Simulation summary

Within GGA-PBEsol, ordered Al0.75Ga0.25N in Pm-3m (+2.25% biaxial strain in the (001) plane, other dimensions held) is found to have a static dielectric constant ε_0 of 31.
Within GGA-PBEsol, ZrSiC2 in R3m (remark: doubtful) is found to have a static dielectric constant ε_0 of 21.
As measured, Ge3N4 (amorphous) has a static permittivity of 8 (CVD film). Within GGA-PBEsol, germanium nitride in I-43d is found to have a static dielectric constant ε_0 of 12.
Experimentally, unstrained BP (cubic, F-43m) has a static permittivity of 11 (298 K). Within GGA-PBE, zinc-blende BP in F-43m (+1.5% biaxial strain in the (001) plane) is found to have a static dielectric constant ε_0 of 9.
Within GGA-PBE, marcasite-type OsP2 in Pnnm (+0.8% uniaxial strain along [010]) (remark: doubtful) is found to have a static dielectric constant ε_0 of 30.
When unstrained KO3Cl (P21/m) is measured, the static permittivity is 5.1 (295 K, dielectric measurement at 2 MHz). Within GGA-PBEsol, monoclinic KO3Cl in P21/m (+1.5% shear strain between [100] and [010]) is found to have a static dielectric constant ε_0 of 5.
α-alane (AlH3) was studied in GGA-PBEsol, where its static dielectric constant ε_0 equals 13.
Measurements on CeO2 (Fm-3m) find a static permittivity of 26 (cubic). Within GGA-PBEsol, ceria (CeO2) in Fm-3m is found to have a static dielectric constant ε_0 of 29.
In the lab, unstrained BaTiO3 (trigonal perovskite, R3m) shows a static permittivity of 500 (173 to 203 K, approximate, below 100 MHz). Within GGA-PBEsol, rhombohedral BTO (+3% biaxial strain in the (0001) plane) is found to have a static dielectric constant ε_0 of 35.
As measured, LiCl (Fm-3m) has a static permittivity of 11 (single crystal, 293 K, at 1 MHz). Within GGA-PBE, B1 lithium chloride is found to have a static dielectric constant ε_0 of 15.
Li3Bi in P63/mmc (+0.8% uniaxial strain along [11-20]) was studied in GGA-PBEsol (remark: doubtful), where its static dielectric constant ε_0 equals 14.
Within PBE+D3(BJ), WMoS2Se2 in P3m1 (-1.5% biaxial strain in the (0001) plane) is found to have a static dielectric constant ε_0 of 13.